DFT results

At the MACE-MPA-0 (machine-learned potential) level, ferroelectric LiNbO3 (space group R3c) (+1.5% biaxial strain in the (0001) plane, other dimensions held) shows an E_strained − E_unstrained of 3.459 meV per atom and a direction-averaged in-plane stress σ_ip (positive for tension) of 3.188 GPa.
At the PET-OMat-S (machine-learned potential) level, ordered InP0.5As0.25Sb0.25 (space group No. 121) shows a bulk elastic modulus of 48 GPa.
As measured, unstrained GeS0.5Se0.5 (alloy, Pnma) has a band gap of 1.38 eV (polarised absorption and photoreflectance). At the HSE06@PBE level, ordered GeS0.5Se0.5 (space group No. 11) (ε_[010] = +0.75%, uniaxial) (remark: doubtful: the step to a band edge, which was taken from another method's bands, may not hold here) shows a computed band gap of 1.40 eV.
According to MACE-MPA-0 (machine-learned potential), Au9Ag2CuIn3 (space group P3m1) has an E_form of -0.03 eV/atom.